Compound, Symmetry, Case, Theory, Remark, Result, experimental value
CdNi₂Br₆ (cadmium nickel bromide), "P3̄1m, No. 162", -, rVV10, -, net spin moment 0.44 μB/atom, -
ordered Ag₂CdSi₀.₅Ge₀.₅Se₂Te₂, "C2, No. 5", -, DFT-HSE06, -, calculated VBM–CBM gap 1.24 eV, -
Fe-Pd-Pt-Ni compound Fe₃Pd₃Pt₂Ni₂, "Pm, No. 6", -, SevenNet-l3i5 (machine-learned potential), -, average volume per atom 13.7 Å3/atom, -
Ba₂YFe₃O₈ (barium yttrium iron oxide), "P4/mmm, No. 123", "(100) biaxial strain, ε = -2.25%", DFT-r2SCAN, -, net spin moment 1.03 μB/atom, -
Mn-Fe-Al compound MnFe₂Al, "I4/mmm, No. 139", -, TASK, -, net spin moment 0.96 μB/atom, "MnFe2Al (Fm-3m): saturation moment per atom 0.3425 μB (2 K, spontaneous magnetization)"
GaBSb₂, "P4̄m2, No. 115", -, DFT-r2SCAN, -, density 5.798 g/cm3; average nearest-neighbour interatomic distance 2.420 Å; lattice parameter a 3.999 Å; lattice constant c 5.805 Å; ⟨d⟩ from the Sb site to its 4 NNs 2.475 Å, -
InGaS3, Cmc21, +1% uniaxial strain along [001], r2SCAN+D3(BJ), -, first-shell In bond distance (max.) 2.680 Å; average strain perpendicular to the loading direction -0.219 %, -
LaSb (lanthanum antimonide), "P4/mmm, No. 123", -, DFT-HSE06, doubtful, DOS within ~0.2 eV of EF 0.447 states/eV per atom; Fermi velocity averaged over the Fermi surface 2.760 10⁵ m/s, -
PbZn₄Se₅ (lead zinc selenide), "I4̄m2, No. 119", -, PET-OMat-S (machine-learned potential), -, C11 77.74 GPa; C12 22.95 GPa; C13 41.17 GPa; C33 74.92 GPa; C44 -253.6 GPa, -
Mn₃Ge (manganese germanide), "Pm3̄m, No. 221", "uniaxial [001] strain of +3%, laterally clamped", TM, -, DOS within ~0.2 eV of EF 1.117 states/eV per atom; Fermi velocity averaged over the Fermi surface 1.917 10⁵ m/s; spin polarization around the Fermi energy 28.45 %; max. atomic spin moment ms 1.963 μB, "unstrained Mn3Ge (hexagonal, breathing kagome, P63/mmc): ordered moment 2.2 μB (for Mn, 10 K, polarized neutron diffraction)"
GaB₃N₂P₂, -, "two-dimensional (2D) nanosheet, uniaxial strain of -1% in the sheet plane, transverse to the shortest primitive vector", vdW-DF3-opt2, -, calculated VBM–CBM gap 1.66 eV, -
Pt-Cu compound Pt₅Cu₃, "Cmmm, No. 65", -, DFT-r2SCAN, -, formation enthalpy -0.14 eV/atom, -
Ca2PtNi3, R-3m, -, MACE-MPA-0 (machine-learned potential), -, formation enthalpy -0.45 eV/atom, -
La2BiTe, Cmme, -, WC, -, calculated VBM–CBM gap 0.00 eV, -
PbMgSn₂SeS₃, "Cm, No. 8", -, DFT-r2SCAN, -, hole effective mass (harmonic mean over directions) 0.192 mₑ, -
ordered Sb₂S₀.₅Se₀.₅Te₂, "Cm, No. 8", -, DFT (LDA), -, hole effective mass (harmonic mean over directions) 0.396 mₑ, -
C₁₂H₁₂Br₂Cl₂CuN₂, "P1̄, No. 2", -, HSE06+D3(BJ), -, formation enthalpy -0.14 eV/atom, -
Rb₃RhH₆ (rubidium rhodium hydride), "Fm3̄m, No. 225", -, PET-MAD-S 1.6 (machine-learned potential), without LO-TO splitting, ω_max(Γ) 1894 1/cm, -
AsCl₃, "R3̄, No. 148", 8 GPa, HSE06+D3, -, softest optical mode frequency at q = 0 (negative if unstable) 87.82 1/cm, -
CuInSn₂O₆ (copper indium tin oxide), "R3, No. 146", "uniaxial [112̄0] strain of +2%, laterally clamped", vdW-DF-cx, "doubtful: the average over energy may be far from the value at the Fermi level itself, and can even change the other way", DOS within ~0.2 eV of EF 0.715 states/eV per atom, -
SnPt₃S₈ (tin platinum sulfide), "C2/m, No. 12", -, r2SCAN+rVV10, doubtful: it includes the strain energy of another functional's geometry, formation enthalpy -0.55 eV/atom, -
Na₂AgPS₄, "I4̄, No. 82", -, B1WC, -, calculated direct band gap 3.008 eV, -
C₄H₁₀, "P2₁/c, No. 14", 2 GPa, PET-OMAD-S+D3(BJ) (machine-learned potential), -, average volume per atom 6.3 Å3/atom, -
Sc-Mn-Pd compound Sc₅MnPd₄, "P4/mmm, No. 123", without spin polarization, DFT (LDA), -, average volume per atom 16.3 Å3/atom, -
Mo-Au compound Mo₃Au, "Pm3̄n, No. 223", -, AM05, -, DOS within ~0.2 eV of EF 0.741 states/eV per atom, -
ordered Zr₀.₅Ti₁.₅B, "P1̄, No. 2", -, DFT-HSE06, doubtful: it includes the strain energy of another functional's geometry, energy difference ΔE with respect to the Cm ordered configuration -26.90 meV/atom, -
PuCoC₂ (plutonium cobalt carbide), "Amm2, No. 38", "ε_biax = +2.25% in the (001) plane, all other strains zero", DFT (LDA), -, DOS within ~0.2 eV of EF 1.935 states/eV per atom; Fermi velocity averaged over the Fermi surface 0.770 10⁵ m/s; spin polarization around the Fermi energy 86.46 %; max. atomic spin moment ms 4.750 μB, -
ordered Mg₀.₂₅Cd₀.₂₅Zn₀.₂₅Hg₀.₂₅Se, "Pmm2, No. 25", -, PBEsol+D3(BJ), -, formation enthalpy -0.56 eV/atom, -
C₉H₉ClN₂O₂, "P1̄, No. 2", "(001) biaxial strain, ε = +1.6%", optB88-vdW, -, calculated VBM–CBM gap 2.37 eV, -
Ruddlesden-Popper Sr2TiO4, I4/mmm, -, DFT-r2SCAN, -, hole effective mass (harmonic mean over directions) 1.500 mₑ, -
Li₄MnVAs₃O₁₂, "P1, No. 1", -, PET-OMat-S (machine-learned potential), -, bulk modulus B0 70 GPa, -
K₂ZrTaN₆ (potassium zirconium tantalum nitride), "I4/mmm, No. 139", -, DFT-PBEsol, -, average volume per atom 14.8 Å3/atom, -